{"formula": "LiIn2PS2", "sg": "I-4m2", "xc": "r2SCAN+rVV10", "net magnetic moment μ [Bohr magnetons per atom]": 0.00}
{"formula": "K5AuP2", "sg": "P63/mmc, #194", "xc": "hybrid DFT (HSE06)", "theoretical band gap [eV]": 1.16}
{"formula": "Li2HfP2", "sg": "P-4m2, #115", "xc": "r2SCAN+rVV10", "volume per atom [Å3/atom]": 19.6}
{"formula": "Mg3Nb6O11", "sg": "P-3m1, #164", "xc": "DFT (r2SCAN)", "r2SCAN Boltzmann-transport lattice thermal conductivity κl along the best-conducting direction at 300 K [W/m-K]": 19.30, "lattice thermal conductivity enhancement on isotopic purification at 300 K (r2SCAN) [%]": 1.2}
{"formula": "Ag2GeTe2S", "sg": "Cmc21, #36", "xc": "r2SCAN+rVV10", "net magnetic moment μ [Bohr magnetons per atom]": 0.00}
{"formula": "HfTa3C4", "sg": "Pm-3m, #221", "xc": "r2SCAN, for the best-conducting or the mean polarisation", "remark": "above a zero of ε1 at 2.38 eV that is too damped to count", "ħω_p of the lowest plasmon (most conductive polarisation or polarisation average) [eV]": 22.99}
{"formula": "CdInAsS", "sg": "R3m, #160", "case": "compare: mixture", "xc": "PBEsol against the same mixture relaxed again", "E(compound) − E(competing-phase mixture) in PBEsol [meV atom⁻¹]": 21}
{"formula": "YCu2Sn2", "sg": "P4/nmm, #129", "case": "(113) surface", "xc": "DFT (r2SCAN)", "surface energy σ [J/m^2]": 0.95}
{"formula": "double perovskite lanthanum zinc titanate", "measured": "volume = 12.33 Å³/atom (diffraction)", "xc": "DFT (PBEsol)", "volume per atom [Å3/atom]": 12.2}
{"formula": "Ti4NiBi2", "sg": "I4/mcm", "xc": "r2SCAN, from the optical spectrum", "free-carrier plasma frequency ωp [eV]": 1.10}
{"formula": "Ag2ZnGeTe4", "sg": "I-4", "case": "temperature: 600, bands: hse06, carriers: holes, doping: 19", "xc": "r2SCAN's bands fitted to HSE06's (with spin-orbit coupling)", "Eg of the adopted band structure in HSE06 with spin-orbit interaction [eV]": 0.68}
{"formula": "Ca2Ni3O8", "sg": "C2/m, #12", "xc": "DFT (r2SCAN)", "theoretical min. direct gap [eV]": 1.17}